Simulation summary

## BaCaPt2Ga2 (P-3m1), (11-20) surface, 8.8 Å film
HSE results
remark: doubtful: it includes the strain energy of another functional's geometry
γ_surf: 0.7 J/m²

## Sc2C3N6 (C2/m), neutral Sc vacancy, 33-atom cell, from the pure elements
HSE results
remark: doubtful: it includes the strain energy of another functional's geometry
formation enthalpy: 10.9 eV

## Ba-Zn compound BaZn, (110)-oriented film, ca. 11 Å thick, outermost barium exchanged for zirconium
optB88-vdW results
electron work function: 3.4 eV

## In7As2Sb5 (P1), Se substituting for As (site 2 of 2), 1 in 4
PBEsol+D3(BJ) results
remark: doubtful: it includes the strain energy of another functional's geometry
substitutional energy: -0.2 eV

## Sr3ZnN (strontium zinc nitride) (Pm-3m, #221)
HSE results
average DOS within approximately ±0.4 eV of the Fermi level: 0.568 states/eV per atom

## Ca-Y-Ir-Ga compound CaYIr2Ga (Imm2, #44)
PET-OMAD-S (machine-learned potential) results
compression modulus: 112 GPa

## Sn5SSe4 (I4/mmm), (001) surface, 14.8 Å film
PET-MAD-S 1.6 (machine-learned potential) results
γ_surf: 0.2 J/m²

## Al2V2O7 (aluminum vanadium oxide) (C2/c, #15)
r²SCAN results
remark: doubtful
electron band mass: 4.14 m0

## Mg2MoInO6 (magnesium molybdenum indium oxide) (R3, #146), Li_{Mg} center (site 1 of 2), 1/8 substitution
PBE0-1/3 results
computed energy of the lowest unoccupied state relative to the highest occupied state: 3.316 eV
M_tot per cell: 3 Bohr magnetons
maximum local spin moment: 0.556 Bohr magnetons

## YZn2Ge2 (Cmcm), (001) surface, 7.9 Å film
r²SCAN results
γ_surf: 1.0 J/m²

## Ta-W compound Ta2W5 (R-3m, #166), (0001) slab, 19.3 Å thin film
r2SCAN+SOC results
computed E_g: 0.0 eV

## Pb2SSe (I41/amd), (101) surface, 10.7 Å film
HSE results
nearest-neighbor distance averaged over all atoms: 2.784 Å
film thickness t from the outermost nuclear positions: 9.474 Å
shortest nearest-neighbor distance: 2.712 Å

## Si4Ge3Sn (Pmm2, #25), neutral V_{Sn} center, 32-atom supercell, referenced to the pure elements
MACE-MPA-0 (machine-learned potential) results
formation enthalpy: 2.1 eV

## 2H-BaNiO3 (P6_3/mmc, #194), Na_{Ba} center, 1/6 substitution
HSE results
remark: doubtful: it includes the strain energy of another functional's geometry
substitutional energy: 6.2 eV

## MgVO3 (magnesium vanadium oxide) (Cmcm, #63), (010) slab, 15.2 Å thin film
HSE results
nearest-neighbor distance averaged over all atoms: 1.811 Å
film thickness t from the outermost nuclear positions: 14.71 Å
shortest nearest-neighbor distance: 1.576 Å

## Sc3Au2Cu (P4/mmm)
GGA-PBEsol results
softest optical mode frequency at q = 0 (negative if unstable): 57.74 cm^-1

## Ti-Co-Al compound Ti3Co2Al (P4/mmm, #123)
MACE-MPA-0 (machine-learned potential) results
remark: without LO-TO splitting
highest Γ-point phonon frequency: 318 cm^-1

## La-Ni-Pd compound La2Ni3Pd4 (Fmmm, #69)
DFT-LDA results
computed E_g: 0.0 eV

## LiNbO3-type ZnSnO3 (R3c), Ni substituting for Sn, 1 in 8
GGA-PBEsol results
substitutional energy: 4.1 eV

## Ni8SnAs2 (P-1), (001) surface, 6.0 Å film
HSE results
remark: doubtful: it includes the strain energy of another functional's geometry
γ_surf: 1.6 J/m²

## Hf2SnS5Se (P3m1, #156), Te_{Se} center, 1/4 substitution
MACE-MPA-0+D3(BJ) (machine-learned potential) results
substitutional energy: 0.8 eV

## Hf2Te (C2/m), (100) surface, 15.1 Å film
GGA-PBEsol results
γ_surf: 0.9 J/m²

## A15 Nb3Sn (Pm-3n, #223), Mo_{Nb} center, 1/24 substitution
r2SCAN+D3(BJ)-ATM+SOC results
average DOS within approximately ±0.4 eV of the Fermi level: 1.060 states/eV per atom

## ilmenite-type LiNbO3 (R-3), P substituting for O, 1 in 24
r²SCAN results
M_tot per cell: 1 Bohr magnetons
maximum local spin moment: 0.443 Bohr magnetons

## vacancy-ordered double perovskite Cs2TeBr6 (Fm-3m, #225), Cl_{Br} center, 1/24 substitution
HSE results
computed largest spacing between adjacent energy levels near the Fermi level: 2.825 eV
computed energy of the lowest unoccupied state relative to the highest occupied state: 2.825 eV
observed: undoped Cs2TeBr6 (Fm-3m): optical gap 2.2 eV (optical)

## L12 Ni3Fe (Pm-3m), Be substituting for Ni, 1 in 24
MS1 results
remark: doubtful
M_tot per cell: 40.73 Bohr magnetons

## Ba-Sr-Ir compound Ba8Sr6Ir (R-3, #148), (11-20) slab, 11.4 Å thin film
HSE results
electron work function: 2.4 eV

## Ag2Ga2S3Te (C2), Ge substituting for Ga, 1 in 8
PET-OMat-S (machine-learned potential) results
substitutional energy: 1.5 eV

## In-Sn compound InSn5 (Cmmm, #65)
GGA-PBEsol results
remark: doubtful: it relaxed to a cell whose proportions differ from the given one's by over 8%
average DOS within approximately ±0.2 eV of the Fermi level: 0.485 states/eV per atom

## Fe-Co-Ni compound FeCoNi4 (Pm, #6)
HSE results
average DOS within approximately ±0.4 eV of the Fermi level: 0.278 states/eV per atom
spin polarization around the Fermi energy: -27.59 %
maximum local spin moment: 3.337 Bohr magnetons

## CaSnP2O8 (C2/m, #12)
r2SCAN+rVV10 results
computed E_g: 4.4 eV

## ScPd4As2 (scandium palladium arsenide) (P4_2/mnm, #136), P_{As} center, 1/8 substitution
GGA-PBEsol results
substitutional energy: -0.6 eV